{"formula": "Al2GaSb2As", "sg": "No. 156", "case": "ε_biax = +3% in the (10-10) plane", "xc": "DFT (PBE)", "strain-induced change in total energy [meV atom⁻¹]": 14.82, "average in-plane stress (tensile positive) [GPa]": 2.851}
{"formula": "ZnS", "sg": "P3m1", "xc": "DFT (PBE)", "atomic volume [Å³/atom]": 20.2, "measured": "ZnS (4-layer polytype, P63mc): volume 19.81 Å³/atom (diffraction)"}
{"formula": "ordered Sn0.5Ge0.5Se2", "case": "atomically thin sheet, isotropic in-plane strain of -2.4%", "xc": "DFT (PBE)", "lowest ω_opt(Γ) (< 0 if imaginary) [cm-1]": 67.72}
{"formula": "Zn4ZrSb2As2", "sg": "P4/mmm", "case": "+1.5% biaxial strain in the (001) plane", "xc": "DFT (PBEsol)", "density of states within about 0.2 eV of the Fermi energy [states/eV per atom]": 0.296, "average in-plane stress (tensile positive) [GPa]": 1.805}
{"formula": "Al4PAs3", "sg": "Cm", "xc": "r2SCAN meta-GGA", "formation enthalpy [eV per atom]": -0.66}
{"formula": "cubic CaF2", "case": "ε_biax = -1% in the (001) plane", "xc": "HSE06@PBE", "calculated direct gap E_g,dir [eV]": 9.530, "measured": "unstrained CaF2 (fluorite, Fm-3m): smallest direct gap 11.7 eV (single crystal, Γ15-Γ1 interband transition, above exciton peak, reflection spectra)"}
{"formula": "ZrNbO4", "sg": "No. 115", "xc": "DFT (PBE)", "atomic volume [Å³/atom]": 11.2}
{"formula": "SnZnS2", "sg": "No. 25", "xc": "PW91", "atomic volume [Å³/atom]": 22.1}